Formula	Space group	System	Method	Remark	Result	lab value
tetragonal Hf$_{4}$NbN$_{4}$	#87	-	r²SCAN+SOC	-	N(E) within ~0.2 eV of E$_{F}$ 0.301 states/eV per atom	-
tetragonal SrZnBiF	#129	+1% biaxial strain in the (001) plane	r2SCAN	-	out-of-plane strain ε$_{⊥}$ for the (001) orientation -1.133 %	-
monoclinic Ge$_{2}$TeS$_{3}$	#5	-1% uniaxial strain along [010]	HSE06	-	longest Ge bond length in the first coordination shell 2.238 angstrom	-
tetragonal Mo$_{4}$Ir	#87	-	RPA@r²SCAN	-	ΔH$_{f}$ 0.06 eV per atom	-
tetragonal TiRuIr$_{2}$	#123	-	HSE06	doubtful: it includes the strain energy of another functional's geometry	ΔH$_{f}$ -0.67 eV per atom	-
MgI$_{2}$	-	2D form	WC	-	electron effective mass 0.39 m_0	-
TlAgCdS2	P2/c	-	HLE17	-	electron effective mass 0.47 m_0	-
tetragonal BaCrO$_{4}$	#88	at 10 GPa	B1WC	-	calculated direct gap E$_{g}$,dir 4.080 eV	BaCrO4 (Pnma) at ambient pressure: band gap = 2.6 eV
monoclinic BaYLiSe$_{3}$	#11	-	HSE06	-	ΔH$_{f}$ -2.06 eV per atom	-
trigonal PbZn$_{5}$Se$_{4}$Te$_{2}$	#156	-	PET-OMat-S (machine-learned potential)	-	ΔH$_{f}$ -0.54 eV per atom	-
orthorhombic BaRu$_{2}$Ge$_{2}$	#70	at 4.5 GPa	PBEsol	-	N(E) within ~0.2 eV of E$_{F}$ 0.270 states/eV per atom	-
orthorhombic V$_{6}$CrFe	#65	at 5 GPa	PBEsol	-	N(E) within ~0.2 eV of E$_{F}$ 1.095 states/eV per atom	-
BeSe2	Pa-3	at 2 GPa	r2SCAN	-	ΔH relative to Pnnm -28.55 meV atom⁻¹	-
monoclinic Zn$_{2}$Si$_{2}$SbPAs$_{2}$	#5	-	AM05	doubtful: it includes the strain energy of another functional's geometry	ΔH$_{f}$ -0.13 eV per atom	-
trigonal W$_{5}$Se$_{8}$Te$_{2}$	#156	on the lattice of Pt5Se8Te2	HSE06	-	N(E) within ~0.4 eV of E$_{F}$ 0.454 states/eV per atom	-
zircon-type YbVO$_{4}$	-	-	mBJ	4f levels left out	calculated direct gap E$_{g}$,dir 3.999 eV	band gap = 3.79 eV (optical absorption)
orthorhombic CoAu$_{3}$In$_{3}$Sn	#25	spins alternating (100) planes	PBEsol	-	magnetic moment per atom 0.00 μB/atom	-
O	P42/mnm	at 1.5 GPa	LDA	-	magnetic moment per atom 1.00 μB/atom	-
cubic Ti$_{6}$PdPt	#200	-	HSE06	-	volume 15.8 Å³/atom	-
orthorhombic Sr$_{2}$Cu$_{2}$O$_{5}$	#55	-3% uniaxial strain along [001], other dimensions held	r2SCAN	-	N(E) within ~0.4 eV of E$_{F}$ 0.325 states/eV per atom; σ$_{uniaxial}$ (tensile > 0) -7.968 GPa	-
IrIn2	Fm-3m	-	BEEF-vdW	-	N(E) within ~0.2 eV of E$_{F}$ 0.511 states/eV per atom; avg. Fermi velocity v$_{F}$ 7.985 10⁵ m/s; Hill shear modulus 30.52 GPa; Young's modulus (Voigt–Reuss–Hill average) 82.85 GPa; elastic stiffness c11 135.4 GPa; elastic stiffness c12 77.18 GPa	-
orthorhombic Se	#67	at 6 GPa	optB88-vdW	-	volume 22.1 Å³/atom	Se (P21/c) at ambient pressure: volume = 28.47 Å³/atom (173 K, diffraction)
hexagonal Mg$_{2}$Ag$_{3}$Cd$_{3}$	#187	+0.8% uniaxial strain along [1-100]	r2SCAN	-	volume 19.0 Å³/atom	-
Sn4TeS7	P3m1	+3% biaxial strain in the (0001) plane, other dimensions held	HISS	-	calculated direct gap E$_{g}$,dir 1.889 eV; directionally averaged hole effective mass (harmonic mean) 0.559 m_0	-
C5H9I4Hg2NO2	P1	-	rVV10	-	volume 16.9 Å³/atom	-
tetragonal Cr$_{3}$HfCN$_{3}$	#123	-	HSE06	-	magnetic moment per atom 1.07 μB/atom	-
tetragonal C$_{4}$H$_{12}$Cl$_{2}$CuN$_{20}$	#104	-	rVV10	-	Hill shear modulus 9.79 GPa; Young's modulus (Voigt–Reuss–Hill average) 25.70 GPa; elastic stiffness c11 35.49 GPa; elastic stiffness c12 25.27 GPa; elastic stiffness c13 14.11 GPa; elastic stiffness c33 31.09 GPa	-
orthorhombic CaZn$_{2}$O$_{3}$	#71	at 20 GPa	optB88-vdW	-	volume 10.5 Å³/atom	-
Ir3Sn4	C2/m	-2.4% uniaxial strain along [100]	LDA	-	N(E) within ~0.2 eV of E$_{F}$ 0.550 states/eV per atom	-
trigonal CaSiSeO$_{6}$	#149	-	SevenNet-l3i5 (machine-learned potential)	-	Hill shear modulus 62.38 GPa; Young's modulus (Voigt–Reuss–Hill average) 159.5 GPa; elastic stiffness c11 279.4 GPa; elastic stiffness c12 108.0 GPa; elastic stiffness c13 51.14 GPa; elastic stiffness c33 160.6 GPa	-
orthorhombic WMoO$_{6}$	#65	-	PBE0@PBE	-	calculated direct gap E$_{g}$,dir 2.455 eV	-
monoclinic Ga$_{2}$Al$_{2}$N$_{3}$P	#8	-	PBEsol	-	N(E) within ~0.2 eV of E$_{F}$ 0.034 states/eV per atom	-